## monoclinic Pb4Se3Te (space group Cm, monoclinic)
r2SCAN results
remark: doubtful: the cells may differ in a second way, such as a distortion that only some of them made, so their differences needn't come from the stated change
calculated band gap: 0.67 eV

## La2TaNbO8 (space group C2), -2.25% biaxial strain in the (100) plane
SevenNet-l3i5 (machine-learned potential) results
volume: 13.8 Å³/atom

## orthorhombic Hf-Cu-Pb compound HfCuPb (space group Pnma, orthorhombic)
WC results
density of states within about 0.4 eV of the Fermi level: 0.536 states/eV per atom

## tetragonal titanium platinum nickel germanide (TiPtNi2Ge2) (space group P4mm, tetragonal)
PBEsol results
elastic constant C33: 290.9 GPa
elastic constant C44: 20.45 GPa
Poisson's ratio (Hill average): 0.408
longitudinal speed of sound in a polycrystal: 4.729 km/s
transverse speed of sound in a polycrystal: 1.864 km/s
elastic Debye temperature: 263.5 K

## tetragonal cesium rubidium fluoride (CsRbF4) (space group P4/mmm, tetragonal)
PET-MAD-S 1.6 (machine-learned potential) results
volume: 20.6 Å³/atom

## tetragonal manganese palladium phosphide (MnPd5P) (space group P4/mmm, tetragonal), in the unit cell of MnNi5P
r2SCAN results
net moment: 0.62 μB/atom
observed: unstrained MnPd5P (anti-CeCoIn5-type tetragonal, P4/mmm): saturation moment per atom 0.5714 μB (powder, 2 K, isothermal magnetization)

## NaCl-type indium monotelluride
rev-vdW-DF2 results
volume: 30.4 Å³/atom
observed: volume 29.22 Å³/atom (diffraction)

## cubic Pd-Mn-Ga compound Pd2MnGa (space group Fm-3m, cubic), at 10 GPa
optB86b-vdW results
density of states within about 0.2 eV of the Fermi level: 0.485 states/eV per atom
mean Fermi velocity: 6.229 10⁵ m/s
spin polarisation near the Fermi level: -22.32 %
largest spin moment on one atom: 3.659 μB

## Ni3Se4 (space group R-3m)
rev-vdW-DF2 results
volume: 17.2 Å³/atom
observed: Ni3Se4 (C2/m): volume 16.79 Å³/atom (diffraction)

## rhombohedral titanium nickel sulfide (Ti3NiS6) (space group R-3, rhombohedral), -3% [1-100] uniaxial strain
AM05 results
calculated band gap: 0.00 eV
observed: unstrained Ni0.3333TiS2 (alloy): band gap 0 eV (a metal, no gap)

## orthorhombic Ca3GeO (space group Imma, orthorhombic), uniaxial strain ∥ [100]: +2%, transverse dimensions constant
HSE06 results
calculated smallest direct gap: 0.568 eV
energy relative to the unstrained cell: 3.377 meV/atom
uniaxial stress, positive in tension: 2.519 GPa
observed: unstrained Ca3GeO (Imma): band gap 0.8 eV (powder, diffuse reflectance)

## orthorhombic Sn5STe4 (space group Imm2, orthorhombic), -1.5% (100) biaxial strain
N12 results
volume: 30.3 Å³/atom

## TiO2 (space group R3m)
HSE06+D3(BJ) results
calculated smallest direct gap: 2.726 eV
observed: TiO2 (anatase, I41/amd): smallest direct gap 3.5 eV

## monoclinic NbOBrI2 (space group C2/m, monoclinic), -1% (010) biaxial strain
r2SCAN+D3(BJ) results
hole mass (harmonic mean over directions): 1.095 m_e
energy relative to the unstrained cell: 0.879 meV/atom
mean in-plane stress, positive in tension: -0.397 GPa

## Ta3MoC4 (space group I4/mmm)
PBEsol results
volume: 10.8 Å³/atom

## monoclinic Cr-Mo compound Cr2Mo5 (space group C2/m, monoclinic)
MACE-MPA-0 (machine-learned potential) results
remark: without LO-TO splitting
top optical phonon: 252 cm-1

## orthorhombic Ga6AlP3As4 (space group Imm2, orthorhombic)
PBEsol results
hole mass (harmonic mean over directions): 0.157 m_e

## orthorhombic Ag2CrSe2F (space group Pmmn, orthorhombic), NM calculation
HSE06 results
calculated band gap: 0.00 eV

## cubic zirconium titanium selenide (Zr3TiSe8) (space group P-43m, cubic)
LAK results
remark: doubtful
hole mass (harmonic mean over directions): 0.600 m_e

## orthorhombic Ag-Au-Pb compound AgAu2Pb (space group Cmc21, orthorhombic)
N12 results
remark: doubtful
density of states within about 0.2 eV of the Fermi level: 0.365 states/eV per atom

## cubic iron titanium sulfide (FeTi2S4) (space group F-43m, cubic), +3% (111) biaxial strain
PET-OMat-S (machine-learned potential) results
energy relative to the unstrained cell: 12.71 meV/atom
mean in-plane stress, positive in tension: 3.917 GPa

## trigonal MgAl2GeO6 (space group P-3m1, trigonal), -2.4% (0001) biaxial strain
LDA results
energy relative to the unstrained cell: 16.22 meV/atom
mean in-plane stress, positive in tension: -10.90 GPa

## tetragonal manganese iron nickel boride (MnFeNiB) (space group I-4, tetragonal)
PBE results
lattice constant a: 8.485 Å
lattice constant c: 4.161 Å

## rhombohedral vanadium rhenium telluride (VRe3Te8) (space group R-3m, rhombohedral), in the unit cell of VMn3Te8
r2SCAN+rVV10 results
net moment: 0.34 μB/atom